We ran HSE06+D3 on S (P21/c) (-2.4% uniaxial strain along [001]) and found that its calculated direct gap Eg,dir is 3.590 eV, its E_strain is 0.483 meV/atom and its uniaxial stress (tension positive) is -0.153 GPa. We ran DFT-LDA on Nb2Ag2MgBaO8 (P-3, No. 147) (same cell size and shape as BaMgAg2As2O8) and found that its calculated direct gap Eg,dir is 3.074 eV. When Mg3S2Se (P63mc, No. 186) is calculated with HSE, the calculated direct gap Eg,dir is 3.932 eV. When zircon-type scandium vanadate (I41/amd, No. 141) ([001] axis strained uniaxially by -3.6%) is calculated with r2SCANh, the calculated direct gap Eg,dir is 4.093 eV and the median energy of optical excitations is 7.998 eV. In the lab, unstrained ScVO4 (I41/amd) shows an optical gap of 3.49 eV (77 K, lowest band of the luminescence excitation spectrum). We ran HSE on ReLaNa2N4 (I-4, No. 82) and found that its calculated direct gap Eg,dir is 2.905 eV. When CoCa2O3Br (P4/nmm, No. 129) is calculated with r²SCAN, the calculated direct gap Eg,dir is 0.871 eV. We ran r²SCAN on Ge3SeTe2 (P3m1) and found that its calculated direct gap Eg,dir is 0.833 eV. When beta-quartz GeO2 (P6222) is calculated with GW (G₀W₀@r2SCAN), the calculated direct gap Eg,dir is 6.648 eV. As measured, GeO2 (rutile, P42/mnm) has a band gap of 4.6 eV. When GaBiO3 (R-3c, No. 167) is calculated with HSE, the calculated direct gap Eg,dir is 3.645 eV. We ran HSE06+D3(BJ) on C22H19NOSe (P1, No. 1) (pressurized to 3 GPa) and found that its calculated direct gap Eg,dir is 3.024 eV. We ran HSE on ZnCdTe2 (P-4m2, No. 115) and found that its calculated direct gap Eg,dir is 1.748 eV and its median energy of optical excitations is 5.258 eV. When BiTeF (P3m1, No. 156) is calculated with DFT-LDA, the calculated direct gap Eg,dir is 1.169 eV. We ran DFT-LDA on ZnGaSiN3 (Cc) and found that its calculated direct gap Eg,dir is 3.179 eV. We ran HSE on ZnCdBeSe3 (Imm2, No. 44) (-3.6% [010] uniaxial strain, lateral dimensions fixed) and found that its calculated direct gap Eg,dir is 2.371 eV, its E_strain is 10.81 meV/atom and its uniaxial stress (tension positive) is -4.135 GPa. We ran r²SCAN on HfTlAg3S4 (P-43m, No. 215) and found that its calculated direct gap Eg,dir is 2.850 eV. We ran MGGAC on cubic K2TeBr6 (Fm-3m) (-1% uniaxial strain along [001]) and found that its calculated direct gap Eg,dir is 2.763 eV.